Simulation summary

* chalcopyrite CuGaSe2: r2SCANh calculated minimum vertical gap between the valence and conduction bands 1.27 eV; vs measured: band gap 1.63 eV (chalcopyrite, 298 K, one of two listed values)
* orthorhombic B6 Ca10 Ge16 O51 in Pba2: HSE06 calculated minimum vertical gap between the valence and conduction bands 5.05 eV
* chalcopyrite AgAlSe2, with r2SCAN cell and atomic positions: HISS calculated minimum vertical gap between the valence and conduction bands 2.79 eV; vs measured: band gap 2.55 eV
* Ba2EuSbO6 in Fm-3m: r2SCAN+D4 calculated minimum vertical gap between the valence and conduction bands 0.53 eV
* TaCl5 in C2/m: B3LYP (remark: it relaxed far from the starting structure) calculated minimum vertical gap between the valence and conduction bands 4.47 eV
* CsCl-type TlBr in Pm-3m: r2SCAN0 calculated minimum vertical gap between the valence and conduction bands 3.53 eV; vs measured: smallest direct gap 3.02 eV
* trigonal S1 Se1 Zr1 in P3m1, cell and ions relaxed in r2SCAN+rVV10: r2SCANh calculated minimum vertical gap between the valence and conduction bands 2.09 eV
* Cs3Bi2Br9 perovskite: r2SCAN+D4 calculated minimum vertical gap between the valence and conduction bands 2.85 eV; vs measured: optical gap 2.58 eV (layered vacancy-ordered triple perovskite, powder, 300 K, diffuse reflectance)
* cubic BaZrO3 in Pm-3m, with r2SCAN cell and atomic positions: HISS calculated minimum vertical gap between the valence and conduction bands 5.82 eV; vs measured: smallest direct gap 5.3 eV (cubic perovskite, Gamma-Gamma)
* AlSb in F-43m, on the r2SCAN+rVV10 structure: r2SCAN0 calculated minimum vertical gap between the valence and conduction bands 3.23 eV; vs measured: smallest direct gap 2.22 eV (300 K, optical)
* orthorhombic I in Cmce, cell and ions relaxed in r2SCAN+rVV10: CAM-B3LYP calculated minimum vertical gap between the valence and conduction bands 4.66 eV; vs measured: band gap 1.3 eV
* chalcopyrite CdSiP2, with r2SCAN cell and atomic positions: B3LYP calculated minimum vertical gap between the valence and conduction bands 2.58 eV; vs measured: smallest direct gap 2.75 eV (chalcopyrite, 300 K, electroreflectance)
* spinel ZnGa2O4 in Fd-3m, with r2SCAN cell and atomic positions: DD-r2SCANH with spin-orbit coupling calculated minimum vertical gap between the valence and conduction bands 5.83 eV
* orthorhombic Ag2 O2 Pd1 in Immm, with r2SCAN cell and atomic positions: G0W0@r2SCAN calculated minimum vertical gap between the valence and conduction bands 1.70 eV
* orthorhombic CsPbBr3, cell and ions relaxed in r2SCAN+rVV10: evGW0 calculated minimum vertical gap between the valence and conduction bands 3.84 eV
* B20 RuGe: HSE06 calculated minimum vertical gap between the valence and conduction bands 0.70 eV; vs measured: band gap 0.15 eV (B20 cubic, ceramic, electrical resistivity)